Computed values

gallium aluminum phosphide (Ga4AlP5) (space group #119) was studied in HSEsol, where its calculated smallest direct gap equals 2.219 eV.
Within DFT-r2SCAN, Hg3Se2Te (space group #186) (constrained to the Cd3Se2Te lattice) is found to have a mean distance to the nearest neighbour of 2.690 Å and a mean distance from the Hg site to its 4 nearest neighbours of 2.721 Å.
anatase TiO2 (space group I41/amd) (+1.2% biaxial strain in the (001) plane) was studied in MACE-MPA-0 (machine-learned potential), where its volume equals 11.9 Å³/atom. Experiment gives unstrained TiO2 (I41/amd) a volume of 12.01 Å³/atom (diffraction).
Li2BiAsF12 (space group #2) was studied in DFT-PBEsol, where its formation energy equals -2.19 eV/atom.
Within DFT-PBE, an isolated sheet of bismuth indium selenide (BiInSe3) (uniaxial strain of +2.4% in the sheet plane, transverse to the shortest primitive vector) is found to have a transverse strain in the plane of -0.806 %.
Within MACE-MPA-0 (machine-learned potential), Ba2TaRuO6 (space group P4/mmm) is found to have a formation energy of -2.55 eV/atom.
CaAl2TiO6 (space group I-42m) was studied in DFT-PBE, where its formation energy equals -2.81 eV/atom.
tungsten chromium phosphide (WCrP4) (space group #8) was studied in DFT-PBE, where its density of states within about 0.2 eV of the Fermi level equals 0.201 states/eV per atom.
Within MACE-MPA-0 (machine-learned potential), Ba2CdHgO4 (space group Pmn21) is found to have a volume of 18.3 Å³/atom.
Within PET-OMat-S (machine-learned potential), tungsten platinum telluride (WPtTe4) (space group #164) (remark: doubtful: it relaxed to a cell whose proportions differ from the given one's by over 8%) is found to have a bulk modulus of 20 GPa.
intermetallic MgEu (space group #221) (-2% [001] uniaxial strain) was studied in DFT-PBE, where its lowest optical phonon at the zone centre (negative if imaginary) equals 177.6 cm⁻¹.
calcium cadmium tin fluoride (Ca2CdSnF8) (space group #99) was studied in PET-MAD-S 1.6+D3(BJ) (machine-learned potential), where its formation energy equals -3.18 eV/atom.
Within DFT-PBEsol, intermetallic Ta2W3 (space group #69) is found to have a longest distance from Ta to its first shell of neighbours of 3.298 Å.
Within PBE+U, manganese mercury oxide (MnHg2O3) (space group #59) is found to have a lattice constant a of 5.571 Å, a lattice constant b of 10.23 Å and a lattice constant c of 3.278 Å.
Within DFT-PBE, Al3PAs2 (space group #119) (+1.2% [001] uniaxial strain) is found to have a lowest optical phonon at the zone centre (negative if imaginary) of 92.38 cm⁻¹ and a mean electronic relative permittivity of 9.096.
ZrTi2N3 (space group P-3m1) (+1.5% uniaxial strain along [0001]) was studied in rev-vdW-DF2, where its volume equals 10.5 Å³/atom.